Computed values

| Crystal | Symmetry | System | Functional | Remark | Result | observed |
|---|---|---|---|---|---|---|
| TiNiGe | P-62m | - | HSEsol | - | density of states within about 0.4 eV of the Fermi level 0.369 states/eV per atom | - |
| Pd₂ZnAl | No. 225 | - | TM | - | density of states within about 0.4 eV of the Fermi level 0.380 states/eV per atom | - |
| HfTa₂Mo₃C₆ | No. 123 | - | DFT (PBEsol) | - | density of states within about 0.4 eV of the Fermi level 0.440 states/eV per atom; shear modulus (Hill average) 205.5 GPa; Young's modulus (Hill average) 510.9 GPa; elastic constant C11 586.0 GPa; elastic constant C12 285.2 GPa; elastic constant C13 128.4 GPa | - |
| HfVS₂Se₂ | No. 10 | - | MS0 | - | density of states within about 0.4 eV of the Fermi level 0.323 states/eV per atom; spin polarisation near the Fermi level 61.11 %; largest spin moment on one atom 1.384 μB | - |
| ZrMn₂Co₂Cu | No. 44 | - | r2SCAN meta-GGA | not the ground state; doubtful: it relaxed to a cell whose proportions differ from the given one's by over 8% | density of states within about 0.4 eV of the Fermi level 0.675 states/eV per atom; spin polarisation near the Fermi level -44.76 %; highest zone-centre vibration of the computed cell 368.1 cm⁻¹; largest spin moment on one atom 3.288 μB; energy of mixing from ZrCo4Cu and ZrMn4Cu in the F-43m structure -196.7 meV/atom | - |
| Zr6Zn4InSn | I4/mmm | - | HSE06 hybrid DFT | - | density of states within about 0.4 eV of the Fermi level 0.598 states/eV per atom; energy of mixing from Zr3Zn2In and Zr3Zn2Sn in the P4/mmm structure -12.30 meV/atom | - |
| Sc6In3PN2 | C2/m | - | HSE12s | - | density of states within about 0.4 eV of the Fermi level 0.331 states/eV per atom | - |
| KZrTe2 | R3m | - | HSE06 hybrid DFT | - | density of states within about 0.4 eV of the Fermi level 0.439 states/eV per atom | - |
| HfAuGa | No. 187 | - | LDA (VWN) | doubtful: the cell's symmetry or starting geometry may have kept it from a lower structure | density of states within about 0.4 eV of the Fermi level 0.483 states/eV per atom | - |
| Mo₂IrRu₅Al₄ | No. 139 | - | r2SCAN meta-GGA | - | density of states within about 0.4 eV of the Fermi level 0.442 states/eV per atom; highest zone-centre vibration of the computed cell 393.4 cm⁻¹; energy of mixing from MoIr3Al2 and MoRu3Al2 in the P4/mmm structure -25.36 meV/atom | - |
| Sc₂PdZn | No. 123 | - | HSE06 hybrid DFT | - | density of states within about 0.4 eV of the Fermi level 0.508 states/eV per atom | - |
| Ba3Rh6Zn2Cd | C2/m | - | r²SCAN+SOC | - | density of states within about 0.4 eV of the Fermi level 0.689 states/eV per atom | - |
| Hf₁₀PbSi | No. 12 | in the unit cell of Ti₁₀PbSi | HSE06 hybrid DFT | - | density of states within about 0.4 eV of the Fermi level 0.611 states/eV per atom | - |
| TaMoNb4W6 | I4/mmm | - | HISS+SOC | - | density of states within about 0.4 eV of the Fermi level 0.475 states/eV per atom; energy of mixing from TaNb2W3 and MoNb2W3 in the P4/mmm structure 0.386 meV/atom | - |
| Mg₂RuInGa₂ | No. 12 | - | OFR2 | - | density of states within about 0.4 eV of the Fermi level 0.413 states/eV per atom | - |
| L12 Ni₃Co | No. 221 | - | HSE06 hybrid DFT | - | density of states within about 0.4 eV of the Fermi level 0.374 states/eV per atom; spin polarisation near the Fermi level -42.00 %; largest spin moment on one atom 2.159 μB | Ni3Co (alloy, Fm-3m): ordered moment = 1.9 μB (for Co, neutron diffuse scattering) |
| Si₅C | No. 187 | -3% axial strain along [11̄00] at fixed cross-section | HSE06 hybrid DFT | - | density of states within about 0.4 eV of the Fermi level 0.074 states/eV per atom; energy relative to the unstrained cell 9.776 meV/atom; uniaxial stress, positive in tension -6.128 GPa | - |
| Ta5Ge | P2/m | - | r2SCAN meta-GGA | - | density of states within about 0.4 eV of the Fermi level 0.727 states/eV per atom | - |
| Y₂CuAgSn | No. 6 | - | DFT (PBEsol) | - | density of states within about 0.4 eV of the Fermi level 0.671 states/eV per atom; highest zone-centre vibration of the computed cell 195.5 cm⁻¹ | - |
| Ta₂CO | No. 123 | - | r2SCAN meta-GGA | - | density of states within about 0.4 eV of the Fermi level 0.455 states/eV per atom | - |
| BaSrPd₂Si₂Ge₄ | No. 38 | - | vdW-DF3-opt1 | - | density of states within about 0.4 eV of the Fermi level 0.355 states/eV per atom; energy of mixing from BaPdSiGe2 and SrPdSiGe2 in the I4mm structure 2.269 meV/atom | - |
| Y₃AsS₂ | No. 164 | - | DFT-LDA | - | density of states within about 0.4 eV of the Fermi level 0.377 states/eV per atom | - |
| 1T-NbS2 | P-3m1 | - | BEEF-vdW | - | density of states within about 0.4 eV of the Fermi level 0.536 states/eV per atom | - |
| Ga₃AsBi₂ | No. 36 | - | r2SCAN meta-GGA | - | density of states within about 0.4 eV of the Fermi level 0.060 states/eV per atom | - |
| AgPSe | No. 62 | - | optB86b-vdW | - | density of states within about 0.4 eV of the Fermi level 0.139 states/eV per atom | - |
| PdPtAg₂ | No. 22 | - | DFT (PBEsol) | - | density of states within about 0.4 eV of the Fermi level 0.793 states/eV per atom; highest zone-centre vibration of the computed cell 206.7 cm⁻¹; energy of mixing from PdAg and PtAg in the I41/amd structure 0.722 meV/atom | - |
| PtNiRu₂ | No. 123 | - | HSEsol | - | density of states within about 0.4 eV of the Fermi level 0.977 states/eV per atom; highest zone-centre vibration of the computed cell 255.0 cm⁻¹ | - |
| Hf₂Zr₄Ga₃N₃ | No. 1 | - | HSE06 hybrid DFT | - | density of states within about 0.4 eV of the Fermi level 0.300 states/eV per atom; energy of mixing from Hf2GaN and Zr2GaN in the R3m structure -1.868 meV/atom | - |
| LaYGaGe | C2 | - | r²SCAN+SOC | - | density of states within about 0.4 eV of the Fermi level 0.665 states/eV per atom | - |
| HfTi2Se6 | P-31m | - | DFT-LDA | - | density of states within about 0.4 eV of the Fermi level 0.342 states/eV per atom | - |
| Mo2CuAl9 | P312 | - | MS-PBEl | - | density of states within about 0.4 eV of the Fermi level 0.469 states/eV per atom | - |
| TaHf₂AlB₈ | No. 191 | - | AM05 | - | density of states within about 0.4 eV of the Fermi level 0.170 states/eV per atom | - |